crystal; symmetry; case; method; theoretical minimum direct band gap [eV]; expt.
ZB indium phosphide; -; (001) plane strained biaxially by -0.75%; GW (G0W0@LDA); 1.258; unstrained InP (sphalerite, F-43m): band gap 1.35 eV (at Γ)
potassium auride oxide; Pm-3m; -; PBE0@PBE; 2.636; -
rock salt barium sulfide; -; -; GW (G0W0@PBE); 3.637; smallest direct gap 3.94 eV (NaCl type, single crystal, 2 K, direct gap at X point)
ordered Hg0.5Mg0.5S; P3m1; -; PBE+D4; 0.839; -
B2NP; P-4m2; -; rSCAN; 0.699; -
zinc oxide; F-43m; -; HSE06 hybrid DFT; 2.225; band gap 3.27 eV (zinc blende)
antifluorite sodium selenide; Fm-3m; -; GGA-PBEsol; 2.007; -
NaNCO; R3m; -; HSEsol; 6.074; -
CaAl2Si2-type BaCd2As2; -; constrained to the BaMg2As2 lattice; GLLB-SC; 0.948; unstrained BaCd2As2 (P-3m1): band gap 0.73 eV (powder, photoluminescence)
Sc2InN3; P-3m1; -; GGA-PBEsol; 2.049; -
rock salt silver chloride; Fm-3m; -; DFT-LDA; 3.187; smallest direct gap 5.15 eV
ordered Sc0.5Al0.5N; P-4m2; -; GW (G0W0@PBEsol); 4.234; -